When MnFe2Si (Fm-3m) is measured, the saturation moment per atom is 0.625 μB (isothermal magnetization at 100 K).
Q: What does DFT (PBE) give for MnFe2Si in Fm-3m (remark: not the ground state)?
A: The net magnetic moment μ is 0.8 μ_B/atom.